1. TaTlS3 in P6_3mc, no. 186: HSE average volume per atom 25.9 Å³/atom; vs lab value: TaTlS3 (Pnma): volume 22.97 Å³/atom (diffraction)
2. V5Cs2O13 in C2, no. 5: r²SCAN+U average volume per atom 19.1 Å³/atom
3. Co4NaCsAs4 in I4mm, no. 107: r²SCAN average volume per atom 20.5 Å³/atom
4. RbLiP2O6 in C2: r²SCAN average volume per atom 14.5 Å³/atom; vs lab value: RbLiP2O6 (Fdd2): volume 14.33 Å³/atom (296 K, diffraction)